Computed values

| Formula | Symmetry | Case | Functional | Remark | Result | measured |
|---|---|---|---|---|---|---|
| Heusler SnPd2Ti | - | Pd-site Ag, substitution level 1/16 | r²SCAN | - | D(E) averaged from about 0.4 eV below to about 0.4 eV above EF 0.579 states/eV per atom | - |
| SnCa3Se4 | P4/mmm | (110) surface plane, 5.9 Å thick | HSE06 | - | average nearest-neighbor distance 2.847 Å; slab thickness between the outermost nuclei 3.139 Å; shortest nearest-neighbor distance 2.715 Å | - |
| Al8Pt6Si | R-3 | - | HSE06 | - | calculated band gap 0.00 eV | - |
| MgZr3C2 | P63/mmc | neutral Mg vacancy, 36-atom cell, from the pure elements | r2SCAN+D3(BJ) | - | defect formation enthalpy ΔHf 2.00 eV | - |
| In4Cr2Se7S | Cm | - | GGA-PBEsol | - | formation enthalpy -0.46 eV/atom | - |
| Nb2ScMgN4 | P2/m | neutral Sc vacancy, 32-atom supercell | HSE06 | - | D(E) averaged from about 0.4 eV below to about 0.4 eV above EF 0.243 states/eV per atom | - |
| double perovskite MoMgBa2O6 | - | O-site S, substitution level 1/24 | HSE06 | - | calculated largest energy gap near the Fermi level 2.678 eV; calculated gap between the highest occupied and lowest unoccupied levels 2.678 eV | undoped MoMgBa2O6 (Fm-3m): band gap = 2.7 eV (powder, diffuse reflectance) |
| Pt3Pd7 | C2/m | (100) surface, 13.7 Å film | LDA | doubtful: it includes the strain energy of another functional's geometry | surface energy per unit area 2.53 J m⁻² | - |
| orthorhombic dimolybdenum carbide | - | (110) surface plane, 11.1 Å thick | GGA-PBEsol | - | D(E) averaged from about 0.2 eV below to about 0.2 eV above EF 0.602 states/eV per atom | - |
| BaCdP2O7 (barium cadmium pyrophosphate) | P-1 | - | HSE06 | - | calculated largest energy gap near the Fermi level 5.706 eV; calculated gap between the highest occupied and lowest unoccupied levels 5.706 eV | - |
| infinite-layer barium cuprate | - | - | BEEF-vdW | - | D(E) averaged from about 0.4 eV below to about 0.4 eV above EF 0.295 states/eV per atom | - |
| Ru2IrNiAl4 | R-3m | - | r²SCAN | - | D(E) averaged from about 0.4 eV below to about 0.4 eV above EF 0.184 states/eV per atom | - |
| GaIn8Pt3 | Pm-3m | Pt-site Ni, substitution level 1/6 | HSE06 | - | D(E) averaged from about 0.4 eV below to about 0.4 eV above EF 0.288 states/eV per atom | - |
| HfSSe | P21/m | nanosheet, 2-layer | MGGAC | - | electron affinity 5.18 eV | - |
| Ni6Pt5 | P1 | neutral Pt-on-Ni antisite defect (site 5 of 6), 33-atom supercell | HSE06 | - | D(E) averaged from about 0.4 eV below to about 0.4 eV above EF 0.312 states/eV per atom; spin polarization around the Fermi energy -28.11 %; total spin moment ms of the cell 23.1 Bohr magnetons; largest atomic spin magnetic moment 1.264 Bohr magnetons | - |
| Al5IrHf | P4/mmm | Hf-site Ti, substitution level 1/4 | PET-OMat-S (machine-learned potential) | - | ΔE_sub 0.20 eV | - |